Simulation summary

Crystal	Symmetry	System	Theory	Result	experiment
MnFe5	P2/m	+0.5% biaxial strain in the (010) plane	GGA-PBEsol	longest Mn bond length in the first coordination shell 2.417 Å; out-of-plane strain normal to (010) -0.361 %	-
Co5PtFeMn	Pmmm, No. 47	-	MACE-MPA-0 (machine-learned potential)	enthalpy of formation -0.04 eV per atom	-
SiO2	Pccn, No. 56	-	rSCAN	calculated direct band gap 6.358 eV	SiO2 (P42/mnm): optical gap 8.75 eV (single crystal, 290 K, optical absorption threshold)
R8 Si	R-3	+2% biaxial strain in the (0001) plane, other dimensions held	PET-MAD-S 1.6 (machine-learned potential)	E(ε) − E(0) 9.414 meV per atom; mean biaxial stress (tension positive) 4.015 GPa	-
In6PAs5	P3m1	-2.4% biaxial strain in the (0001) plane	GGA-PBEsol	softest optical mode frequency at q = 0 (negative if unstable) 26.87 cm^-1	-
Al3GaP3As	Cm, No. 8	+1% biaxial strain in the (001) plane	GGA-PBEsol	calculated direct band gap 1.579 eV	-
Ni3SiO5	P4/nmm, No. 129	-	PBE+U	volume 10.5 Å^3/atom	-
TiTaO4	I-4m2	+2% uniaxial strain along [100]	revPBE	calculated energy gap 0.00 eV	-